DFT results

RuSrO₃ in I4/mcm, (001) plane strained biaxially by -2% by r2SCAN → total magnetic moment per atom 0.40 μB/atom; vs measured: unstrained RuSrO3 (orthorhombic distorted perovskite (GdFeO3 type), Pnma): saturation moment per atom = 0.28 μB (high-field magnetization)
NbSTe in P6̄m2 by HSE06 → calculated band gap 0.00 eV
In2GaAl2As5 in R3m by r2SCAN → calculated band gap 0.63 eV
Bi₂TeI in R3̄m by PBE+D3(BJ) → volume 36.6 A^3/atom
Au₇Mo in Fm3̄m by PET-OMat-S (machine-learned potential) (remark: without LO-TO splitting) → top zone-centre optical mode 154 cm-1
Zn₃Cd₃S₅Se in Cm by Stillinger-Weber (force field) → bulk modulus B0 70 GPa
SnAuAg₂ in Fm3̄m by r2SCAN (remark: doubtful: it includes the strain energy of another functional's geometry) → ΔHf 0.06 eV/atom
Ni₅Co₃B₄ in Amm2, (001) plane strained biaxially by -3% by rSCAN → total magnetic moment per atom 0.40 μB/atom
Mn6PtAl2 in P-62m, at 10 GPa by SCAN (remark: doubtful) → calculated band gap 0.00 eV
ordered PbS₀.₂₅Se₀.₃₇₅Te₀.₃₇₅ in Pmm2, uniaxial strain ε = -1% along [001] by PBE → volume 31.7 A^3/atom
AlScO₃ in C2/m by rigid-ion Morse (force field) → volume 10.4 A^3/atom; vs measured: AlScO3 (Pnma): volume = 9.30 Å³/atom (293 K, diffraction)
ordered PdSe₀.₅Te₀.₅, 2D sheet by HSEsol → calculated band gap 0.00 eV
AlYO₃ in R32 by PBE (remark: doubtful: it includes the strain energy of another functional's geometry) → ΔHf -3.11 eV/atom; vs measured: AlYO3 (perovskite, Pnma): formation enthalpy = -1813.4 kJ/mol, or -3.7589 eV/atom (298 K)
Fe5O2F8 in P21 by PBE+U → highest spin magnetic moment among all atomic sites 4.320 μ_B
Ga6P5As in P3m1, +2% biaxial strain in the (0001) plane by GFN1-xTB (tight binding) → E(ε) − E(0) 8.258 meV/atom, mean in-plane stress σ∥ (positive = tensile) 2.792 GPa
TaNBr in Cmmm, at 16 GPa by SevenNet-0 (machine-learned potential) → volume 15.2 A^3/atom